Calculated properties

With DFT (LDA), we obtain for neutral tantalum on the molybdenum site (site 2 of 2) in tantalum molybdenum rhenium sulfide TaMo2ReS8 in Pmm2 (24-atom supercell, referenced to the pure elements) (remark: doubtful: it includes the strain energy of another functional's geometry) a formation energy of -0.5 eV.
Calculations on substitutional gallium on the indium site in Zr2InC MAX phase (sublattice concentration 1/8) with DFT-PBEsol yield a density of states within about 0.4 eV of the Fermi level of 0.343 states/eV per atom.
With HSE06@PBE, we obtain for alpha-cristobalite silica in P41212 a calculated widest gap near the Fermi level of 7.428 eV and a calculated gap between filled and empty levels of 7.428 eV. When SiO2 (P3221) is measured, the optical gap is 8.5 eV (the onset of absorption, not the exciton's peak, at 80 K, by optical absorption, on a single crystal).
Calculations on the (10-10) surface plane of lithium hexafluorohafnate in P-31m (t_film = 17.2 Å) with DFT-r2SCAN yield an ionization energy of 9.3 eV.